First-principles data

Calculations on Na$_{2}$TlVBr$_{6}$ (space group #1) with r²SCAN+U+rVV10 shifted to the HSE06 gap yield a refractive index at 589 nm (at 39° from b) of 2.05, a refractive index at 589 nm (at 45° from c) of 2.15 and a refractive index at 589 nm (another way at 45° from c) of 2.18.
With r2SCAN meta-GGA, we obtain for MgPd$_{6}$Au$_{5}$ (space group #71) a unscreened plasma energy of free electrons of 5.09 eV, a least unscreened plasma energy over polarisations of 4.86 eV, a plasmonic quality −ε1/ε2 at 633 nm of 0.42, a sunlight absorbed by an opaque piece of 36 %, a daylight through a 10 nm film of 28 % and a width of hyperbolic range of 0.00 eV.
Calculations on rhombohedral Al2KRbCl8 (space group R-3, no. 148) with r²SCAN+rVV10 shifted to the HSE06 gap yield a refractive index at long wavelengths of 1.60, an electronic permittivity of 2.57, a refractive index at 589 nm of 1.62, a birefringence at long wavelengths of 0.002, a birefringence at 589 nm of 0.002 and a Abbe number of 53.
With r²SCAN+SOC, we obtain for triclinic RbVH2Cl8 (space group P-1) a r2SCAN gap with the coupling of 1.07 eV.
With r2SCAN meta-GGA, we obtain for Zr$_{4}$Fe$_{4}$Ge$_{7}$ (space group #139) a nearest neighbours (Fe–Ge) of 2.48 Å, a nearest neighbours (Ge–Ge) of 2.51 Å and a nearest neighbours (Zr–Ge) of 2.74 Å.
With r2SCAN meta-GGA, we obtain for Hf$_{4}$TiZn$_{3}$ (space group #123) a mean Bader charge (Hf) of 0.71 e, a mean Bader charge (Ti) of 0.45 e and a mean Bader charge (Zn) of -1.10 e.
Calculations on LaSc$_{4}$Ga$_{5}$ (space group #123) with r2SCAN meta-GGA yield an absorption of a small sphere in water (400 to 700 nm) of 14 μm²/μm³ and an absorption of a small sphere in water (700 to 1350 nm) of 4.0 μm²/μm³.
With HSE06 hybrid DFT, we obtain for Hf5ZrC6 (space group C2/m) a theoretical band gap of 0.00 eV.
Calculations on orthorhombic NaPu3S4 (space group Cmmm) with r2SCAN meta-GGA yield a states at Fermi level with spin-orbit coupling of 0.73 per eV per atom.
Calculations on monoclinic K2Ba2US6 (space group C2/m) with r²SCAN+rVV10 yield a mean Bader charge (K) of 0.82 e, a mean Bader charge (Ba) of 1.47 e, a mean Bader charge (U) of 2.21 e and a mean Bader charge (S) of -1.13 e.
With r2SCAN meta-GGA, we obtain for antiperovskite Co$_{3}$PdN an absorption of a small sphere in water (400 to 700 nm) of 15 μm²/μm³ and an absorption of a small sphere in water (700 to 1350 nm) of 4.1 μm²/μm³.
With r2SCAN meta-GGA, we obtain for PtSnP (space group #14) a wavelength (dip in reflectance) of 720 nm and a reflectance (dip in reflectance) of 47 %.
Experiment gives GeSe (Pnma) a formation enthalpy of -50.3 kJ/mol (298.15 K). With r2SCAN meta-GGA, we obtain for GeSe (germanium(II) selenide) (space group #160) an energy of formation of -0.17 eV per atom.
With r2SCAN meta-GGA, we obtain for Sr$_{3}$Rh$_{7}$Ga$_{2}$ (space group #166) a permittivity at 633 nm (ε1) of -12 and a permittivity at 633 nm (ε2) of 22.
Calculations on HfNi$_{2}$Cu (space group #59) with r2SCAN meta-GGA yield a states at the Fermi level of 0.47 per eV per atom.
With r2SCAN meta-GGA, we obtain for Y$_{3}$NiAl$_{3}$Si$_{2}$ (space group #189) a mean Bader charge (Y) of 1.55 e, a mean Bader charge (Ni) of -2.23 e, a mean Bader charge (Al) of 0.75 e and a mean Bader charge (Si) of -2.33 e.
Calculations on NiTi$_{2}$O$_{5}$ (space group #15) with r²SCAN+U yield an elastic constant (C44) of 84.6 GPa, an elastic constant (C55) of 84.6 GPa, an elastic constant (C66) of 80.8 GPa, an elastic constant (C15) of 11.8 GPa, an elastic constant (C25) of 17.0 GPa and an elastic constant (C35) of -14.1 GPa.
With r2SCAN meta-GGA, we obtain for CuAg$_{3}$ (space group #129) a bulk modulus of 113 GPa.
Calculations on CuAl$_{2}$Cr$_{3}$Se$_{8}$ (space group #160) with r2SCAN meta-GGA yield a gap slope with pressure of 11.8 meV/GPa, a theoretical gap slope with log volume of -0.93 eV, a log moment slope with log volume of 0.50 and a hydrostatic bulk modulus of 79.2 GPa.
With r2SCAN meta-GGA, we obtain for YScNiRu (space group #99) a nearest neighbours (Sc–Ru) of 2.75 Å, a nearest neighbours (Sc–Ni) of 2.77 Å and a nearest neighbours (Y–Ru) of 2.92 Å.
Experiment gives CaSnO3 (Pnma) a bulk modulus of 163 GPa (high-pressure diffraction). With r2SCAN meta-GGA, we obtain for CaSnO3 (space group C2/c) a bulk modulus of 167 GPa.
With r2SCAN meta-GGA, we obtain for Ba$_{3}$Bi$_{2}$O$_{7}$ (space group #139) a permittivity at 633 nm (ε1) of 2.3 and a permittivity at 633 nm (ε2) of 0.11.
Calculations on SrCaTi2O6 (space group Pmc21) with r2SCAN meta-GGA yield a bulk over shear modulus of 1.72, a longitudinal sound speed of 7.82 km/s, a transverse sound speed of 4.48 km/s, a mean sound speed of 4.97 km/s, a Debye temperature of 654 K and a minimum lattice thermal conductivity of 1.8 W/(m K).
Calculations on GaSbS$_{3}$ (space group #14) with r²SCAN+rVV10 shifted to the HSE06 gap yield a refractive index at long wavelengths of 2.70, an electronic permittivity of 7.31, a refractive index at 589 nm of 2.95, a birefringence at long wavelengths of 0.178, a birefringence at 589 nm of 0.243 and an onset of direct absorption at 1 per μm of 2.88 eV.
With r2SCAN meta-GGA, we obtain for K3Ba2TcO6 (space group C2/m) an energy of formation of -2.04 eV per atom.
With r2SCAN meta-GGA, we obtain for Ca$_{3}$Au$_{4}$Al$_{4}$ (space group #71) an elastic constant (C11) of 139 GPa, an elastic constant (C12) of 73.0 GPa, an elastic constant (C13) of 45.1 GPa, an elastic constant (C22) of 116 GPa, an elastic constant (C23) of 50.7 GPa and an elastic constant (C33) of 148 GPa.
With r2SCAN meta-GGA, we obtain for Hf4PdC3 (space group R-3m) a mean Bader basin volume (Hf) of 12.0 Å³, a mean Bader basin volume (Pd) of 23.6 Å³ and a mean Bader basin volume (C) of 13.8 Å³.
With r²SCAN+U+rVV10, we obtain for Cs$_{2}$CoBr$_{4}$Cl$_{2}$ (space group #71) a resistivity times mean free path along worst axis of 670 ×10⁻¹⁶ Ω m² and a spin polarisation of current of 74 %.
Calculations on Sc$_{2}$RuP (space group #38) with r2SCAN meta-GGA yield a plasma frequency of 3.12 eV, a rms Fermi velocity of 3.45 ×10⁵ m/s, a resistivity times mean free path of 18.6 ×10⁻¹⁶ Ω m², a lowest plasma frequency of 2.50 eV, a highest plasma frequency of 3.76 eV and a resistivity times mean free path along best axis of 14.7 ×10⁻¹⁶ Ω m².
Calculations on CaY$_{2}$CBi (space group #123) with r2SCAN meta-GGA yield a mean interband ε2 from 800 to 2500 nm of 12.
With r2SCAN meta-GGA, we obtain for Ni$_{6}$Cu$_{2}$N (space group #225) a bulk modulus of 216 GPa.
With r2SCAN meta-GGA, we obtain for Sr$_{4}$CrN$_{4}$ (space group #62) a mean Bader basin volume (Sr) of 19.5 Å³, a mean Bader basin volume (Cr) of 15.1 Å³ and a mean Bader basin volume (N) of 21.0 Å³.